Compound  Symmetry  System  Functional  Remark  Result  lab value
HfZrO4  Pmmn, No. 59  -  LDA  -  CBM effective mass 0.87 m₀  -
YVZr2  P3m1, No. 156  -  MACE-MPA-0 (machine-learned potential)  -  formation enthalpy 0.28 eV per atom  -
GeSi7  R3m  on the lattice of PbSi7  PBE  -  computed direct band gap 1.101 eV  -
ScCu2InO4  C2/m  +1.2% biaxial strain in the (100) plane  PBE+U  -  energy relative to the unstrained structure 2.279 meV/atom; half-trace of the in-plane stress tensor (compression negative) 2.161 GPa  -
Ga6AlN7  C2/m, No. 12  +1% biaxial (100) strain at constant perpendicular cell length  PBE  doubtful  hole effective mass mh* harmonically averaged over directions 0.746 m₀  -
LiBiO2  R-3m  -  WC  -  formation enthalpy -1.40 eV per atom  -
NaCoZr2F11  C2/m, No. 12  uniaxial [010] strain of +2%, laterally clamped  PET-OMat-S (machine-learned potential)  -  energy relative to the unstrained structure 2.336 meV/atom; uniaxial tensile stress (negative in compression) 2.459 GPa  -
Ta2NbSi6  C222  -1.6% biaxial strain in the (100) plane  PBE  -  average volume per atom 14.3 Å³/atom  -
cubic BaFeO3  -  -  PBEsol  -  average volume per atom 11.8 Å³/atom  BaFeO3 (R3m): volume 13.08 Å³/atom (293 K, diffraction)
TlInNP  R3m, No. 160  under 6 GPa pressure  PBE+D3(BJ)  -  electronic density of states at the Fermi level N(EF) 0.186 states/eV per atom  -
CdMgBr4  -  sheet  HSE06  -  computed direct band gap 4.689 eV  -
W4S5Se3  Cm, No. 8  uniaxial strain ε = +0.5% along [001]  PBE+D3(BJ)  -  a-axis lattice constant 25.40 Å; unit-cell parameter b 3.196 Å; c-axis lattice parameter 5.567 Å; density 8.529 g/cm3; average nearest-neighbor distance 2.441 Å; shortest bond length from W to its first coordination sphere 2.402 Å  -
ZrTe2  P-3m1, No. 164  -  PBE+D3(BJ)  without LO-TO splitting  highest Γ-point phonon frequency 224 cm-1  -
Ga2PSb  P-4m2, No. 115  -  SevenNet-l3i5 (machine-learned potential)  -  K0 58 GPa  -
GaAl4P5  I-4, No. 82  -  HSE06@PBE  -  computed direct band gap 2.812 eV  -
InAl2P3  P3m1, No. 156  +2.4% [0001]/[1-100] shear strain  PBE  -  average nearest-neighbor distance 2.407 Å; shortest bond length from In to its first coordination sphere 2.505 Å; largest In–ligand distance in the first coordination shell 2.571 Å  -
MgSiO3  C2/m  +2.25% uniaxial strain along [010], other dimensions held  SevenNet-0 (machine-learned potential)  -  energy relative to the unstrained structure 5.008 meV/atom; uniaxial tensile stress (negative in compression) 6.775 GPa  -
LaNbO4  P21, No. 4  -  PBEsol  -  density 6.353 g/cm3; average nearest-neighbor distance 2.000 Å; a-axis lattice constant 5.206 Å; unit-cell parameter b 5.378 Å; c-axis lattice parameter 5.524 Å; β (conventional cell) 90.51 °  LaNbO4 (monoclinic, C2/c): density 5.906 g/cm³ (powder, X-ray density, XRD unit cell)
LaMnAs  Amm2, No. 38  -  PBE  -  formation enthalpy -0.66 eV per atom  -
Sb2Se3  Pnma, No. 62  uniaxial strain ε = -0.75% along [010]  GLLB-SC  -  hole effective mass mh* harmonically averaged over directions 0.495 m₀  -
KMgScH6  P-6m2, No. 187  -  PBEsol  -  CBM effective mass 0.56 m₀  -
BaCaZr2O6  P4/mmm, No. 123  -  HSE06@PBE  -  computed direct band gap 5.492 eV  -
alpha-cristobalite SiO2  -  uniaxial strain ε = +2.4% along [100]  PBE0@PBE  -  computed direct band gap 8.106 eV  unstrained SiO2 (P42/mnm): optical gap 8.75 eV (single crystal, 290 K, optical absorption threshold)
HfZrN2  P4/mmm, No. 123  under biaxial strain of -1% in the (001) plane  PBEsol  -  lowest optical phonon frequency at Γ (imaginary shown as negative) 180.1 cm-1  -